Simulation summary

crystal, symmetry, system, theory, remark, result, lab value
Sn₄Mg₂S₃Se₃, C2/m, 6 GPa, SG4, -, density of states within about 0.4 eV of the Fermi level 0.088 states/eV per atom, -
KGaPbS₄, I4̄, -, BEEF-vdW, -, volume 31.4 Å³ per atom, -
CrCo₂Ni₉, P4/mmm, -, LDA, -, orbital moment of the most magnetic element 0.112 μB; Poisson's ratio (Hill average) 0.300; longitudinal speed of sound in a polycrystal 6.579 km/s; transverse speed of sound in a polycrystal 3.515 km/s; elastic Debye temperature 540.6 K, -
NiFe, Pm3̄m, -, revTPSS, doubtful, mean Fermi velocity 2.738 10⁵ m/s, -
Sn₄S₆SeTe, R3m, "[112̄0], [0001] shear strain component = +1.8%", PBEsol, -, energy relative to the unstrained cell 0.609 meV/atom; shear stress 0.441 GPa, -
W₂GaC, P6₃/mmc, -, optB88-vdW, doubtful: it includes the strain energy of another functional's geometry, formation energy 0.08 eV per atom, -
hexagonal WC, P-6m2, -, PET-MAD-S 1.6 (machine-learned potential), -, volume 10.5 Å³ per atom, volume 10.38 Å³/atom (diffraction)
SeO2, P212121, +2.4% shear strain between [100] and [001], MGGAC, -, hole mass (harmonic mean over directions) 6.393 m_e, -
Mg₄AgAl₃, P4/mmm, -, PET-MAD-S 1.6 (machine-learned potential), -, elastic constant C44 35.27 GPa; Poisson's ratio (Hill average) 0.257; longitudinal speed of sound in a polycrystal 5.618 km/s; transverse speed of sound in a polycrystal 3.213 km/s; elastic Debye temperature 400.7 K, -
ordered Ga₀.₅In₀.₅N, P3̄m1, -, HSE06+D3, -, calculated band gap 1.64 eV, "Ga0.5In0.5N (alloy, wurtzite, P63mc): band gap 1.75 eV (film, 295 K, optical absorption)"
Mn₂CoS₂O₄, Cm, uniaxial strain ε = -1.6% along [010], r2SCAN+rVV10, -, volume 12.8 Å³ per atom, -
HfMo₃V₂N₆, P3m1, -, PET-OMat-S (machine-learned potential), -, volume 9.9 Å³ per atom, -
Pt₃Ni₄Cu, I4/mmm, -, PBEsol, -, bulk modulus 234 GPa, -
ScCo₂Sn, P4/mmm, "ordered, space group P4/mmm, 33% unlike pairs", r2SCAN, doubtful, volume 15.2 Å³ per atom, ScCo2Sn (Fm-3m): volume 14.81 Å³/atom (diffraction)
ordered Al₀.₂₅In₀.₇₅Br₃, C2, +1.6% biaxial strain parallel to (100), r2SCAN+D3(BJ), -, "energy relative to the unstrained cell 2.476 meV/atom; mean in-plane stress, positive in tension 0.859 GPa", -
alpha-elemental nitrogen, Pa3̄, "[001], [110] shear strain component = +0.75%", rev-vdW-DF2, -, mean electron effective mass 1.79 electron masses, -
C₄H₂₀B₄Br₂N₂O₆, P1̄, 3 GPa, HISS+SOC, doubtful, mean electron effective mass 7.44 electron masses, -
NbPt2Se6, C2/m, -, rev-vdW-DF2, -, volume 22.7 Å³ per atom, -
TiWO₅, Amm2, -, PBEsol, -, formation energy -2.51 eV per atom, -
AgHF₂ (silver hydrogen fluoride), P6₃/mmc, +2.4% biaxial strain parallel to (0001), r2SCAN, -, volume 14.2 Å³ per atom, -
Ni6Al5Si, Cmmm, -, HSE06, -, formation energy -0.69 eV per atom, -
BaSnV₂O₈, P3̄m1, -, r2SCAN, doubtful, hole mass (harmonic mean over directions) 2.053 m_e, -
Hf₂TiRuO₈, C2/m, -, HSE06, -, calculated band gap 1.99 eV, -
CsTlCu₂Cl₄, I222, -, PBEsol, -, hole mass (harmonic mean over directions) 2.049 m_e, -
C₁₀H₅Cl₂NO₂, P1̄, 2 GPa, mBJ, doubtful, mean electron effective mass 7.37 electron masses, -
CrNiSn, F4̄3m, -, PET-OMat-S (machine-learned potential), not the ground state, volume 17.0 Å³ per atom, -
SiH8, I-4m2, at 1 GPa, MS1, -, calculated smallest direct gap 7.731 eV, -
IrAl, P2₁3, -, SCAN, -, calculated band gap 0.00 eV, -
TaPd₈, I4/mmm, -, AM05, -, formation energy -0.34 eV per atom, -
Cu₂Al₂SeTe₃, C2, -, PBEsol+D3, doubtful: it includes the strain energy of another functional's geometry, formation energy -0.33 eV per atom, -
CaYZn₂Ga₄, Amm2, -, PBEsol, -, formation energy -0.45 eV per atom, -
K₂TlPO₄, Imm2, -0.75% biaxial strain parallel to (001), HSE06, doubtful, mean electron effective mass 1.02 electron masses, -